Computed values

LDA predicts that the (100) surface plane of ZrSe2 (zirconium diselenide) in P21/c (19.2 Å thick film) has an electron affinity (EA) of 5.52 eV. In the lab, ZrSe2 (P-3m1) shows an electron affinity of 5.02 eV ((001) face, photoemission threshold minus known band gap).